## Sr3Fe2B4C4AsP (Aea2), u: 6.6, double counting: fixed, bands: pbesol, kelvin: 600
PBEsol+DMFT at 600 K with U = 6.6 eV and a fixed double counting results
share of the density of states projected onto magnetic ions at the poorer gap edge in dynamical mean-field theory (0 if there is no gap or a wide band sets it): 0.00 %

## ZnNi2ZrO5 (P21/c)
r²SCAN+U results
mean atomic volume: 10.7 A^3/atom

## monoclinic PtHf2S5 (C2/m)
r²SCAN+rVV10 results
heat of formation: -1.45 eV per atom

## monoclinic LuCuO3 (C2/m)
r²SCAN+U results
ρ_calc: 8.08 g/cm^3
energy relative to competing phases: 158 meV atom⁻¹
DOS(EF): 0.31 per eV per atom

## trigonal MnIr2 (P-3m1), (01-11) facet
r2SCAN results
work function φ: 5.05 eV

## monoclinic LiAgFe2S4 (Pc)
r2SCAN results
largest local moment: 3.42 Bohr magnetons
magnetisation μ0M: 0.00 T
FM stabilisation energy against the most favourable competing order: -496 meV per magnetic atom

## 2H-NbSe2 (P63/mmc)
r2SCAN results
dominant hopping parameter t for the frontier d bands: 0.852 eV
energy spread of the frontier d-orbital levels: 2.23 eV
frontier d-band width W: 5.49 eV
dimensionality of the strong-hopping network: 2

## monoclinic VSbF8 (C2/m)
r²SCAN+rVV10 results
computed VBM–CBM gap: 0.57 eV

## MgVCrCuZnSn (R-3m)
r2SCAN results
largest local moment: 2.42 Bohr magnetons
magnetisation μ0M: 0.00 T
absolute spin polarisation at the Fermi level: 0.00 %

## monoclinic LiMg3Sb3 (P2_1/m)
r²SCAN+rVV10 results
net magnetic moment μ: 0.00 μB per atom

## monoclinic PdS2O7 (palladium(II) disulfate) (P2_1/c)
vdW-DF-cx results
mean atomic volume: 15.5 A^3/atom

## NiTiTe2 (P3m1)
r²SCAN+rVV10 results
heat of formation: -0.52 eV per atom

## Zn2SiO4 (Fd-3m)
r2SCAN results
modulus of elasticity in shear: 83 GPa
Young's modulus E: 221 GPa

## beta-iron monoboride
r2SCAN results
heat of formation: -0.25 eV per atom
experimental value: formation enthalpy = -0.368 eV/atom (orthorhombic, 298.15 K)

## tetragonal As2O3 (arsenic trioxide) (P-42_1c)
HSE06+D3 results
computed VBM–CBM gap: 4.48 eV
experimental value: As2O3 (phase not stated): band gap = 4.0 eV (approximate value)

## rhombohedral GaMoO3 (R-3)
r²SCAN+U results
heat of formation: -2.03 eV per atom

## rhombohedral NiIn2GeO6 (R3)
r²SCAN+U results
heat of formation: -1.75 eV per atom

## rutile iron(II) fluoride
r²SCAN+U results
mean atomic volume: 12.2 A^3/atom
experimental value: volume = 12.17 Å³/atom (diffraction)

## trigonal MnBr2 (manganese(II) bromide) (P-3m1)
r²SCAN+U+rVV10 results
modulus of elasticity in shear: 12 GPa
Young's modulus E: 31 GPa

## hexagonal Ti2Mn2GaC3 (P6_3/mmc), double counting: fixed, bands: pbesol, kelvin: 600
PBEsol+DMFT at 600 K with a fixed double counting results
share of the density of states projected onto magnetic ions at the poorer gap edge in dynamical mean-field theory (0 if there is no gap or a wide band sets it): 0.00 %

## monoclinic NaTlBr4 (P2_1/c)
DD-r²SCANH with spin-orbit coupling results
computed VBM–CBM gap: 3.83 eV

## Mg3Rh2H12 (R3)
r2SCAN results
energy relative to competing phases: -48 meV atom⁻¹

## Ca4NiO5 (Pmn21)
r²SCAN+U results
largest local moment: 1.65 Bohr magnetons
magnetisation μ0M: 0.00 T
FM stabilisation energy against the most favourable competing order: -9 meV per magnetic atom

## ScInN2 (Fd-3m)
r2SCAN results
heat of formation: -1.02 eV per atom

## monoclinic TiSbTe4 (C2/m)
r²SCAN+rVV10 results
remark: the magnetic order is undecided
largest local moment: 0.07 Bohr magnetons
magnetisation μ0M: 0.00 T
absolute spin polarisation at the Fermi level: 41 %
FM stabilisation energy against the most favourable competing order: 1 meV per magnetic atom

## Bi2TeSe5 (P-3m1)
r²SCAN+rVV10 results
heat of formation: -0.27 eV per atom

## orthorhombic V3FeNi2Si3 (Amm2)
r2SCAN results
compression modulus: 178 GPa

## LaSc2NbS6 (P21/c)
r²SCAN+rVV10 results
energy relative to competing phases: 75 meV atom⁻¹
cohesion energy: 5.83 eV per atom

## SiP2N4S (P21)
r²SCAN+rVV10 results
heat of formation: -0.60 eV per atom

## tetragonal CdIn2SnSb4 (I-42m)
r²SCAN+rVV10 results
mean atomic volume: 34.5 A^3/atom

## tetragonal Mg2CoRh5B2 (P4/mbm)
r2SCAN results
heat of formation: -0.51 eV per atom

## monoclinic Al2MoSe4 (C2/m)
r²SCAN+rVV10 results
remark: the magnetic order is undecided
largest local moment: 0.43 Bohr magnetons
magnetisation μ0M: 0.01 T
absolute spin polarisation at the Fermi level: 0.00 %
FM stabilisation energy against the most favourable competing order: 1 meV per magnetic atom